According to DFT-r2SCAN, pyrite-type RhSe2 has a volume of 18 Å³ per atom. Experiment gives it a volume of 17.84 Å³/atom (diffraction).

At the MACE-MPA-0 (a learned potential that was trained on PBE), at its own relaxed structure and not DFT's level, dolomite CaMg(CO3)2 shows a volume of 11 Å³ per atom. Experiment gives CaMg(CO3)2 (R-3) a volume of 10.71 Å³/atom (diffraction).

According to DFT-PBEsol, Au2 Hf1 (I4/mmm, No. 139) has a volume of 18 Å³ per atom.

At the SCAN level, C15 YAl2 shows a volume of 20 Å³ per atom.